1. L12 Pt3Zn [Pm-3m]: TPSS E_form -0.33 eV/atom
2. GaB₂N₃ [#44], biaxially strained by +1.6% in the (001) plane: DFT-PBEsol theoretical bandgap 2.88 eV
3. alpha-ZrSi [#62]: DFT-PBEsol mean atomic volume 17.3 Å3/atom [experiment: volume 17.41 Å³/atom (diffraction)]
4. In6Ga2Te7S [Amm2], +2% uniaxial strain along [100]: DFT-r2SCAN E_strain 2.145 meV atom⁻¹, longitudinal stress in uniaxial tension (+) or compression (−) 1.128 GPa
5. Mg₆PdSb [#38]: DFT-r2SCAN E_form -0.20 eV/atom
6. PbSb2S2Te2 [R-3m]: DFT-HSE06 theoretical bandgap 0.46 eV
7. RbKCo₂F₆ [#123]: PBE+U E_form -2.66 eV/atom
8. TiRu₂Al [#123], +3% strain applied along the [001] axis: DFT-PBE DOS within ~0.2 eV of E_F 0.632 states/eV per atom, average band velocity magnitude at E_F 3.808 10⁵ m/s, E_strain 11.05 meV atom⁻¹, longitudinal stress in uniaxial tension (+) or compression (−) 8.091 GPa